NpOs2Si2 (I4/mmm), Pt substituting for Os, 1 in 10 by vdW-DF2 (remark: doubtful: it includes the strain energy of another functional's geometry) → energy of substitution -0.6 eV
SrCaPd2Ag2 (Imm2) by r²SCAN → bulk modulus B$_{0}$ 76 GPa
La$_{4}$Sc, thin (110)-oriented layer, roughly 8 Å in thickness, corresponding to a {100} face of the cubic parent by HSE06 → E$_{vac}$ − E$_{F}$ 2.8 eV
Hg3ZnTe4 (R3m), V substituting for Zn, 1 in 4 by r²SCAN → energy of substitution 0.7 eV
BaCu$_{2}$Al, thin (10-10)-oriented layer, thickness t ≈ 7 Å (ordered-cell indices), Co substitution at the outermost Cu sites by LDA (remark: doubtful) → density of electronic states g(E) within roughly 0.2 eV on either side of the Fermi level 0.825 states/eV per atom
delafossite CuGaO$_{2}$ (R-3m), Te$_{Cu}$ center, 25% Te substitution by r²SCAN → calculated largest gap near E$_{F}$ 0.826 eV, calculated gap between the highest occupied and lowest unoccupied levels 0.000 eV [observed: undoped CuGaO2 (R-3m): band gap 2.55 eV (powder, optical absorption)]
Al5GaInP7 (R3m), neutral P vacancy defect (VP) (site 4 of 7), 42-atom simulation cell by HSE06 → calculated gap between the highest occupied and lowest unoccupied levels 0.000 eV, highest spin magnetic moment among all atomic sites 0.094 μB
Zr$_{5}$Te$_{4}$ (I4/m), Y$_{Zr}$ center (12-fold site), 1 of 15 replaced by PBEsol → density of electronic states g(E) within roughly 0.4 eV on either side of the Fermi level 0.703 states/eV per atom
β-GaSe (P6$_{3}$/mmc), Rh$_{Se}$ center, 1 of 16 replaced by r²SCAN+D3(BJ) (remark: doubtful: the moment doesn't fit the electron count, so bands are partly filled on this k-mesh) → total spin magnetic moment of the cell 0.556 μB, highest spin magnetic moment among all atomic sites 0.039 μB
ordered RuGe$_{0.125}$Si$_{0.875}$ (P4/mmm), neutral V$_{Si}$ center (site 3 of 5), supercell size: 32 atoms by MS-B86bl → density of electronic states g(E) within roughly 0.4 eV on either side of the Fermi level 0.255 states/eV per atom
Sc$_{3}$Ge$_{2}$ (R-3), neutral Sc$_{i}$ center, supercell size: 30 atoms by HSE12s → density of electronic states g(E) within roughly 0.4 eV on either side of the Fermi level 0.579 states/eV per atom
NiCu (001) (C2/m), d$_{slab}$ = 3.8 Å by PBEsol → E$_{vac}$ − E$_{F}$ 5.2 eV
Ta$_{4}$CuGa (I422), neutral V$_{Cu}$ center, supercell size: 24 atoms by r²SCAN+SOC → density of electronic states g(E) within roughly 0.4 eV on either side of the Fermi level 0.749 states/eV per atom
Zr$_{2}$TiSi$_{2}$ (100) (P4/mbm), d$_{slab}$ = 3.4 Å by LDA → density of electronic states g(E) within roughly 0.2 eV on either side of the Fermi level 1.465 states/eV per atom
Hf2InN (R-3m), C substituting for N, 1 in 7 by PBEsol → density of electronic states g(E) within roughly 0.4 eV on either side of the Fermi level 0.364 states/eV per atom
NiFe$_{2}$Se$_{4}$, thin (001)-oriented layer, ~10 Å thick, outermost Se replaced by S by r²SCAN (remark: doubtful) → net magnetization 0.7 μB per atom